Calculated properties

hexagonal YPdP (space group P6_3/mmc, #194), in the LaPdP lattice | GGA-PBEsol | mean distance to the closest neighbouring atom: 2.674 Å | average of the 12 shortest interatomic distances from the Y site: 3.142 Å
NbPSe (space group Immm) | GGA-PBEsol | volume: 17.0 Å^3/atom [measured: volume 17.15 Å³/atom (diffraction)]
orthorhombic CaAlNO (space group Pmc2_1, #26) | r²SCAN | calculated minimum direct energy gap: 2.798 eV
SnHfO3 (space group R3m) | BLYP | second-order elastic constant C13: 59.13 GPa | second-order elastic constant C33: 155.6 GPa | second-order elastic constant C44: 34.14 GPa | VRH Poisson's ratio: 0.308 | polycrystalline longitudinal sound velocity: 4.829 km s⁻¹ | polycrystalline transverse sound velocity: 2.542 km s⁻¹
orthorhombic Sc2SSe2 (space group Immm, #71) | PET-OMAD-S (machine-learned potential) | volume: 22.2 Å^3/atom
rhombohedral KClF6 (space group R-3, #148), +2.25% [11-20] uniaxial strain | GGA-PBEsol | volume: 14.9 Å^3/atom
trigonal Hf3NbAl2C2 (space group P3m1, #156) | GGA-PBEsol | DOS near EF (about ±0.2 eV): 0.333 states/eV per atom | shear modulus (VRH average): 112.9 GPa | Hill Young's modulus EH: 272.2 GPa | second-order elastic constant C11: 308.2 GPa | second-order elastic constant C12: 75.21 GPa | second-order elastic constant C13: 88.56 GPa
TiPd7 (space group I4/mmm) | WC | DOS near EF (about ±0.2 eV): 0.882 states/eV per atom
tetragonal NaMgAs (space group P4/nmm, #129) | r²SCAN | volume: 22.8 Å^3/atom [measured: volume 23.18 Å³/atom (diffraction)]
tetragonal SrPdAl3 (space group I4mm, #107), [001]–[110] shear strain: +2.25% | HSE | DOS near EF (about ±0.2 eV): 0.352 states/eV per atom | E(ε) − E(0): 0.879 meV/atom | tangential stress: 0.744 GPa
rhombohedral FrOsF6 (space group R-3, #148) | HSE | enthalpy of formation: -2.30 eV per atom
cubic RuAl3 (space group Pm-3n, #223) | PET-OMAD-S (machine-learned potential) | enthalpy of formation: -0.42 eV per atom
monoclinic ZrWSn2S8 (space group C2/m, #12) | GGA-PBEsol | ΘD (elastic): 254.4 K
cubic Ru4NiRh3P4 (space group P-43m, #215) | HSE | enthalpy of formation: -0.70 eV per atom
tetragonal Mo3In (space group P4/mmm, #123) | HSE12s | calculated bandgap energy: 0.00 eV
La3YS6 (space group P3m1) | HSE | calculated bandgap energy: 3.06 eV
MgMn2Zn4O7 (space group R3m) | PBEsol+DMFT (remark: not the ground state) | largest long-lived d-shell local moment in the paramagnetic state: 4.805 μ_B | max. instantaneous d moment: 4.825 μ_B
monoclinic W2SeSTe2 (space group Pm, #6) | optB88-vdW | me*: 0.75 m₀
tetragonal Zr5VAu2 (space group P-4m2, #115) | HSE (remark: not the ground state) | net magnetization: 0.21 μ_B/atom
cubic MgAuAgIn (space group F-43m, #216) | MACE-MPA-0 (machine-learned potential) | volume: 19.1 Å^3/atom
tetragonal TaTiRu4Rh2 (space group P4/mmm, #123) | GGA-PBEsol | enthalpy of formation: -0.33 eV per atom
cubic Ba3InO (space group Pm-3m, #221) | LDA | volume: 30.8 Å^3/atom
tetragonal Mg6GaSn (space group P4/mmm, #123) | HSE | DOS near EF (about ±0.2 eV): 0.287 states/eV per atom
cubic MgCd3S4 (space group P-43m, #215), (001) biaxial strain, ε = -0.8% | HSE | volumetric mass density: 4.128 g cm⁻³ | mean distance to the closest neighbouring atom: 2.488 Å | min. Mg–1NN distance: 2.455 Å | maximum first-shell Mg–neighbour separation r_max: 2.455 Å | (001) out-of-plane strain: 1.118 %